Computed values

Q: What does HSE06@PBE give for a C atom occupying a N lattice site (site 2 of 2) in β-tritin tetranitride (1 out of 16)?
A: The theoretical widest gap in the density of states around EF is 1.358 eV, the theoretical energy of the lowest unoccupied state relative to the highest occupied state is 1.358 eV, the cell spin magnetic moment is 1 Bohr magnetons and the maximum site-projected spin moment is 0.244 Bohr magnetons.
Measurements on undoped Sn3N4 (γ, spinel, Fd-3m) find a band gap of 1.55 eV.

Task: estimate the HSE06 result for zincblende SiGe.
Answer: theoretical widest gap in the density of states around EF 1.318 eV and theoretical energy of the lowest unoccupied state relative to the highest occupied state 1.318 eV
Measurements on Si0.5Ge0.5 (alloy, amorphous) find an optical gap of 1.45 eV (film, hydrogenated a-Si,Ge:H, about 50 at.% Ge, glow discharge, Tauc plot).

Q: What does PBE+D3(BJ) give for an In atom occupying a Sn lattice site in Sn2SiGeC4 [P-4m2] (1 out of 8)?
A: The theoretical widest gap in the density of states around EF is 1.164 eV and the theoretical energy of the lowest unoccupied state relative to the highest occupied state is 0.000 eV.

Q: What does HSE06@PBE give for Ge2SSe [Pmn21]?
A: The theoretical widest gap in the density of states around EF is 1.281 eV and the theoretical energy of the lowest unoccupied state relative to the highest occupied state is 1.281 eV.
Experimentally, Ge2SSe (alloy, Pnma) has a band gap of 1.38 eV (polarised absorption and photoreflectance).

Task: estimate the SCAN result for a Se atom occupying an I lattice site in potassium tetrafluoroiodate(III) [Fmmm] (1 out of 4).
Answer: theoretical widest gap in the density of states around EF 1.850 eV and theoretical energy of the lowest unoccupied state relative to the highest occupied state 1.456 eV

Task: estimate the LDA result for AlB2P3 [Cmc21].
Answer: theoretical widest gap in the density of states around EF 1.045 eV and theoretical energy of the lowest unoccupied state relative to the highest occupied state 1.045 eV

Task: estimate the GGA-PBEsol result for HfZr3O8 [Pmm2].
Answer: theoretical widest gap in the density of states around EF 4.086 eV and theoretical energy of the lowest unoccupied state relative to the highest occupied state 4.086 eV

Task: estimate the HSE06@PBE result for a neutral O vacancy (site 8 of 8) in Cd3Al2SnO8 [Cm] (supercell of 28 atoms).
Answer: theoretical widest gap in the density of states around EF 2.123 eV and theoretical energy of the lowest unoccupied state relative to the highest occupied state 2.123 eV

Task: estimate the GGA-PBE result for a neutral Zn vacancy in CdHgZnS3 [P3m1] (24-atom cell) (remark: doubtful: the moment doesn't fit the electron count, so bands are partly filled on this k-mesh).
Answer: theoretical widest gap in the density of states around EF 0.672 eV and theoretical energy of the lowest unoccupied state relative to the highest occupied state 0.000 eV

Q: What does HSE06 give for an Ag atom occupying a Zn lattice site (site 3 of 3) in MgZn2O3 [Pmm2] (12.5% Ag substitution)?
A: The theoretical widest gap in the density of states around EF is 1.889 eV, the theoretical energy of the lowest unoccupied state relative to the highest occupied state is 0.000 eV, the cell spin magnetic moment is 0.999 Bohr magnetons and the maximum site-projected spin moment is 0.283 Bohr magnetons.
Experimentally, MgZn2O3 (alloy, P63mc) has a band gap of 3.99 eV (film, optical transmission).

Task: estimate the PBE+D4 result for a Ga atom occupying a Cd lattice site (site 1 of 2) in Mg2Cd3ZnTe6 [P2] (1 out of 6).
Answer: theoretical widest gap in the density of states around EF 0.696 eV and theoretical energy of the lowest unoccupied state relative to the highest occupied state 0.000 eV

Task: estimate the r2SCAN+D3(BJ) result for In2GaP2As [P3m1].
Answer: theoretical widest gap in the density of states around EF 0.524 eV and theoretical energy of the lowest unoccupied state relative to the highest occupied state 0.524 eV

Task: estimate the GGA-PBE result for a P atom occupying a S lattice site in Pb3S2Se [I4/mmm] (1 out of 10).
Answer: theoretical widest gap in the density of states around EF 0.307 eV and theoretical energy of the lowest unoccupied state relative to the highest occupied state 0.000 eV

Q: What does PBE0 give for HfTiSi2O8 [Cmmm]?
A: The theoretical widest gap in the density of states around EF is 3.673 eV and the theoretical energy of the lowest unoccupied state relative to the highest occupied state is 3.673 eV.

Task: estimate the LDA result for zinc-blende AlP [F-43m].
Answer: theoretical widest gap in the density of states around EF 1.488 eV and theoretical energy of the lowest unoccupied state relative to the highest occupied state 1.488 eV
Experiment gives it a band gap of 2.45 eV (zincblende, 298 K, indirect).

Task: estimate the HSE06 result for a neutral Te antisite on the Hg site (site 1 of 3) in Cd3Hg3STe5 [Cm] (supercell of 36 atoms).
Answer: theoretical widest gap in the density of states around EF 0.892 eV and theoretical energy of the lowest unoccupied state relative to the highest occupied state 0.892 eV